Formula & Space group & Case & Theory & Remark & Result & measured \\
\hline
tetragonal Li$_2$CaGeO$_4$ (lithium calcium germanate) & I$\bar{4}$2m & - & PW91 & - & electron effective mass m* 0.48 m_e & - \\
Ga2AlAsSb2 & P3m1 & - & MACE-MPA-0 (machine-learned potential) & - & G$_{Hill}$ 26.63 GPa; E$_{VRH}$ 68.49 GPa; C11 95.24 GPa; C12 34.91 GPa; C13 28.43 GPa; C33 106.4 GPa & - \\
fcc copper & - & - & EAM (force field) & - & G$_{Hill}$ 47.97 GPa; E$_{VRH}$ 128.9 GPa; C11 170.0 GPa; C12 121.8 GPa; C44 75.81 GPa & shear modulus 47 GPa (298 K), Young's modulus 129.8 GPa (298 K, OFHC grade), C11 168 GPa (fcc, single crystal, 298 K), C12 122.5 GPa (fcc, single crystal, 298 K), C44 75.7 GPa (fcc) \\
orthorhombic CsPbI$_2$Br & Pmmm & starting from the P21/m structure & GGA-PBE & doubtful: it includes the strain energy of another functional's geometry & formation energy per atom -1.20 eV/atom & - \\
SrC2-II & C2/c & -1% uniaxial strain along [001] & DFT-LDA & - & m$_h$* (harmonic average over directions) 2.957 m_e & - \\
InGa4AlAs6 & P3m1 & - & MACE-MPA-0 (machine-learned potential) & - & volume 24.6 Å³ per atom & - \\
orthorhombic SiO$_2$ (silicon dioxide) & Ima2 & ε_[100] = +1.5%, uniaxial & GGA-PBEsol & - & E$_{strain}$ 0.191 meV atom⁻¹; axial stress under uniaxial loading (tensile positive) 0.246 GPa & - \\
rhombohedral Ni$_3$O$_2$ & R$\bar{3}$m & - & DFT-LDA & - & volume 10.3 Å³ per atom & - \\
hexagonal HgZnS$_2$ & P6$_3$mc & ε_[1$\bar{1}$00] = +2.25%, uniaxial & r²SCAN & - & m$_h$* (harmonic average over directions) 0.278 m_e; E$_{strain}$ 2.067 meV atom⁻¹; axial stress under uniaxial loading (tensile positive) 1.309 GPa & - \\
ordered PbS$_{0.25}$Se$_{0.25}$Te$_{0.5}$ & Pmm2 & -0.8% biaxial strain parallel to (001) & optB86b-vdW & - & m$_h$* (harmonic average over directions) 0.124 m_e & - \\
tetragonal LaLuAl$_2$O$_6$ & P4/nbm & - & GGA-PBEsol & - & volume 10.3 Å³ per atom & - \\
TiSSe & - & nanosheet & GFN1-xTB (tight binding) & without LO-TO splitting & maximum zone-center phonon frequency (no LO-TO splitting) 310 cm^-1 & - \\
Li4Cd2SiGeO8 & Pm & - & MACE-MPA-0 (machine-learned potential) & - & formation energy per atom -2.11 eV/atom & - \\
tetragonal FeCl$_2$ (iron(II) chloride) & P4$_2$/mnm & - & GGA-PBE & not the ground state & spin polarization P close to the Fermi level -100 %; highest spin moment of any atom 3.490 Bohr magnetons & FeCl2 (hexagonal, R-3m): ordered moment 4.4 μB (for Fe, neutron diffraction) \\
rhombohedral Al$_5$P$_2$As$_3$ & R3m & +1% (0001) biaxial strain & DFT-LDA & - & m$_h$* (harmonic average over directions) 0.273 m_e; E$_{strain}$ 2.303 meV atom⁻¹; mean in-plane stress (negative in compression) 1.724 GPa & - \\
trigonal Ge$_3$C & P3m1 & - & MACE-MPA-0 (machine-learned potential) & - & bulk modulus B 105 GPa & - \\
antifluorite lithium selenide & - & - & PW91 & - & calculated lowest direct bandgap 3.497 eV & - \\
cubic Mg$_3$CTe & Pm$\bar{3}$m & +0.8% (001) biaxial strain & GGA-PBEsol & - & E$_{strain}$ 1.007 meV atom⁻¹; mean in-plane stress (negative in compression) 1.136 GPa & - \\
L12 AuCu$_3$ & Pm$\bar{3}$m & - & EAM (force field) & - & bulk modulus B 105 GPa & bulk modulus 152 GPa \\
hexagonal ZrBeSi & P6$_3$/mmc & +1.5% (10$\bar{1}$0) biaxial strain & r²SCAN & - & lowest optical phonon frequency at Γ (imaginary shown as negative) 170.7 cm^-1 & - \\
NiAs-type vanadium phosphide & - & - & DFT-LDA & - & formation energy per atom -0.95 eV/atom & formation enthalpy -255.2 kJ/mol (298 K) \\
trigonal HfWCN & P3m1 & - & GGA-PBEsol & - & volume 11.0 Å³ per atom & - \\
Hf3TiB4 & Cmmm & - & MACE-MPA-0 (machine-learned potential) & - & lowest optical phonon frequency at Γ (imaginary shown as negative) 106.2 cm^-1 & - \\
SrFeNC2 & P4/mmm & on the lattice of SrFeNO2 & GGA-PBE & - & magnetic moment per atom 0.44 Bohr magnetons per atom & - \\
cubic Ga$_4$SbAs$_3$ & P$\bar{4}$3m & - & GGA-PBEsol & - & volume 24.1 Å³ per atom & - \\
perovskite NaSbO3 & Pnma & started as Pnma & r²SCAN+D3(BJ) & doubtful: it includes the strain energy of another functional's geometry & formation energy per atom -1.83 eV/atom & - \\
tetragonal SrAl$_2$HfO$_6$ & P4/mmm & - & GGA-PBEsol & - & G$_{Hill}$ 141.4 GPa; E$_{VRH}$ 346.0 GPa; C11 380.6 GPa; C12 140.8 GPa; C13 111.6 GPa & - \\
cubic Sc$_3$PbC & Pm$\bar{3}$m & +1.5% (001) biaxial strain & GGA-PBE & - & density of states N(E) averaged over approximately E$_F$ ± 0.2 eV 0.542 states/eV per atom; E$_{strain}$ 5.864 meV atom⁻¹; mean in-plane stress (negative in compression) 3.229 GPa & - \\
monoclinic ScGa$_3$O$_6$ & Cm & +1% (001) biaxial strain & PET-OMAD-S (machine-learned potential) & - & volume 10.7 Å³ per atom & - \\
monoclinic Ga$_4$P$_2$AsSb & Cm & - & GW (G0W0@PBE) & - & calculated band-gap energy 0.79 eV & - \\
rhombohedral Mg$_2$TiGeO$_6$ & R3 & - & GGA-PBE & - & calculated density 4.274 g/cm^3; mean nearest-neighbour distance 1.918 angstrom; length of lattice vector a 5.063 angstrom; cell parameter along the c axis 13.92 angstrom; average of the 6 shortest interatomic distances from the Ti site 1.994 angstrom & - \\
HgZnSeTe & P3m1 & on the lattice of CdZnSeTe & GGA-PBE & - & mean nearest-neighbour distance 2.576 angstrom; average of the 4 shortest interatomic distances from the Hg site 2.734 angstrom & - \\